DFT results

formula, space group, system, method, remark, result, experiment
B2 IrAl, -, -, r²SCAN, doubtful, average DOS within approximately ±0.4 eV of the Fermi level 0.221 states/eV per atom, -
Nb2Cr2CN, P21/m, "neutral H in an interstitial position (H_{i}), 24-atom supercell", BLYP, -, average DOS within approximately ±0.4 eV of the Fermi level 0.444 states/eV per atom, -
ordered LiFeSTe0.25Se0.75, P3m1, -, PBEsol, -, average DOS within approximately ±0.4 eV of the Fermi level 0.624 states/eV per atom, -
A15 Nb3Ga, Pm-3n, "W substituting for Nb, 1 in 24", PBE, -, average DOS within approximately ±0.4 eV of the Fermi level 1.251 states/eV per atom, -
VNbO4, Pmma, -, PBEsol, -, average DOS within approximately ±0.4 eV of the Fermi level 0.335 states/eV per atom; spin polarization around the Fermi energy 65.29 %; largest single-site spin moment (m_max) 1.517 μB, -
As, Cmce, "Zn substituting for As, 1 in 24", PBE+D3(BJ), doubtful, average DOS within approximately ±0.4 eV of the Fermi level 0.190 states/eV per atom, -
TiAu2, I4/mmm, -, r²SCAN, -, average DOS within approximately ±0.4 eV of the Fermi level 0.496 states/eV per atom; spin polarization around the Fermi energy 42.42 %; largest single-site spin moment (m_max) 0.413 μB, -
TiVO4, P-421m, -, PBEsol, -, average DOS within approximately ±0.4 eV of the Fermi level 0.393 states/eV per atom; spin polarization around the Fermi energy 80.79 %; largest single-site spin moment (m_max) 0.720 μB, -
Si5CGe4, I-4m2, "Ga substituting for Si (site 3 of 3), 20% Ga", PBE, doubtful, average DOS within approximately ±0.4 eV of the Fermi level 0.169 states/eV per atom, -
ZrW2, I41/amd, "neutral W vacancy (V_{W}), biaxial ε∥ = -2.4% on (001), 24 atoms/cell", PBE, -, average DOS within approximately ±0.4 eV of the Fermi level 0.741 states/eV per atom, -
Pt2AgZn, Pmmm, "Mg substituting for Ag, under +1% of biaxial strain in the (100) plane ({100} on the underlying tetragonal axes), 1 in 8", r²SCAN, -, average DOS within approximately ±0.4 eV of the Fermi level 0.315 states/eV per atom, -
ordered W0.5Mo0.5Al5, P312, "Ga dopant on an Al site (Ga_{Al}) (site 3 of 5), sublattice concentration 1/30", PBE, -, average DOS within approximately ±0.4 eV of the Fermi level 0.193 states/eV per atom, -
CuAl5, Cmmm, "Li dopant on a Cu site (Li_{Cu}), sublattice concentration 1/6", PBEsol, -, average DOS within approximately ±0.4 eV of the Fermi level 0.354 states/eV per atom, -
delta-molybdenum mononitride, P63mc, "neutral Mo vacancy (V_{Mo}) (site 1 of 2), 32-atom supercell", PBE, -, average DOS within approximately ±0.4 eV of the Fermi level 0.433 states/eV per atom, -
AlInSbBi, Pmm2, -, LDA, -, average DOS within approximately ±0.4 eV of the Fermi level 0.279 states/eV per atom, -
Ta2NbCN2, P1, "neutral Ta vacancy (3-fold site), 36-atom cell", PBEsol, -, average DOS within approximately ±0.4 eV of the Fermi level 0.287 states/eV per atom, -
NiCu2Zn, P4/mmm, "neutral Cu antisite on the Zn site (Cu_{Zn}), biaxial ε∥ = -1.6% on (001), 32 atoms/cell", PBEsol, -, average DOS within approximately ±0.4 eV of the Fermi level 0.301 states/eV per atom, -
TaNb2N3, P-6m2, "neutral Nb antisite on the Ta site (Nb_{Ta}), 24-atom supercell", PBEsol, -, average DOS within approximately ±0.4 eV of the Fermi level 0.113 states/eV per atom, -
NaTl-type LiZn, Fd-3m, "Cd dopant on a Zn site (Cd_{Zn}), sublattice concentration 1/16", PBEsol, -, average DOS within approximately ±0.4 eV of the Fermi level 0.315 states/eV per atom, -
IrO2, P42/mnm, "N substituting for O, 1 in 16", PBEsol, -, average DOS within approximately ±0.4 eV of the Fermi level 0.446 states/eV per atom, -
LaMn2Ge2, I4/mmm, -, PBE, -, average DOS within approximately ±0.4 eV of the Fermi level 0.644 states/eV per atom; spin polarization around the Fermi energy -23.93 %; largest single-site spin moment (m_max) 2.407 μB, "ordered moment 3.13 μB (ThCr2Si2-type tetragonal, for Mn, 28 K, powder neutron diffraction)"
MoSiC2, P3m1, "N substituting for C (site 4 of 6), 1 in 24", PBEsol, -, average DOS within approximately ±0.4 eV of the Fermi level 0.491 states/eV per atom, -
TiVSi4, F222, -, revPBE, -, average DOS within approximately ±0.4 eV of the Fermi level 0.352 states/eV per atom, -
RuPd2NiGe2, P-4m2, "neutral Ru antisite on the Ni site (Ru_{Ni}), 24-atom supercell", LDA, -, average DOS within approximately ±0.4 eV of the Fermi level 0.772 states/eV per atom, -